Computed values

crystal  symmetry  case  lab value  theory  remark  V/N [Å³ per atom]
Sc2Ag3  I4/mmm  at 10 GPa  -  DFT-PBEsol  -  17.1
GeCl3  R-3  -  -  SCAN+rVV10  -  29.1
GaB2P3  P3m1  -  -  SevenNet-0 (machine-learned potential)  -  14.1
Mn2W  C2/m  -  -  DFT-r2SCAN  doubtful  13.4
HfTe  P-6m2  at 8 GPa  -  TM  -  21.2
SrHfF6  R-3m  -  SrHfF6 (P21/c): volume 15.94 Å³/atom (293 K, diffraction)  DFT (LDA)  -  13.2
YVOSe2  C2/m  at 5 GPa  -  DFT-r2SCAN  -  17.1
BaZnO2  Cmcm  -1% biaxial strain in the (010) plane  unstrained BaZnO2 (P3121): volume 17.00 Å³/atom (diffraction)  PBEsol+D3(BJ)  -  14.8
Au2Br3Cl  Pm  at 8 GPa  -  rVV10  -  22.0
stannite Cu2CdGeSe4  I-42m  -  -  DFT-HSE06  -  23.4
Y2Rh6BC  Fm-3m  -  -  HISS  -  14.1
Fe6AlGaGe4  Immm  -  -  DFT-PBEsol  -  13.9
Ag3SbO4  P-43n  -2% uniaxial strain along [110]  -  DFT-r2SCAN  -  15.4
Ag5Sn  R32  +3.6% biaxial strain in the (10-10) plane  -  PET-OMAD-S (machine-learned potential)  -  18.2
ScGeO  P4/nmm  -  -  DFT-r2SCAN  -  14.3
PtAgCu  P3m1  -  -  rMS-RPBEl  -  14.5
Ga2PAs  Cm  -  -  PET-MAD-S 1.6 (machine-learned potential)  -  21.5
LaAgMg4In  P4/mmm  -  -  DFT-HSE06  -  25.1
AlSiCN  P3m1  -  -  SCAN  -  10.4
Y2ZnAl  Amm2  -  -  PET-MAD-S 1.6 (machine-learned potential)  -  24.3
TiP-type zirconium monoarsenide  -  at 2.5 GPa  ZrAs (P63/mmc) at ambient pressure: volume 20.16 Å³/atom (diffraction)  DFT (LDA)  -  19.2
Pd7Cd  Fm-3m  -1.2% uniaxial strain along [110]  -  r2SCAN+D3(BJ)  -  15.0
CsVOBrCl3  P1  -  -  PET-OMAD-S (machine-learned potential)  -  27.8
NiPtAl4  P4/mmm  -  -  DFT-HSE06  -  16.1
CrMn2Ni  Fm-3m  -  -  DFT-PBEsol  doubtful  11.2
TiNiPt5  P4/mmm  -  -  BEEF-vdW  -  16.1
La2Zn2AsSbO2  P4mm  +0.8% biaxial strain in the (001) plane  -  DFT-HSE06  -  20.5
diindium sulfide (In2S)  P-3m1  -  -  r2SCAN+D3(BJ)  -  24.9
Rb2LiIrCl6  I4/m  -  -  rMS-RPBEl  doubtful  26.9
Zr2PtSi2  Immm  -  -  r2SCAN+SOC  -  16.9
BaCu2As2  P4/nmm  -  -  DFT-HSE06  -  20.0
Mg4Au4AlGa3  P-43m  -  -  DFT-PBEsol  -  19.7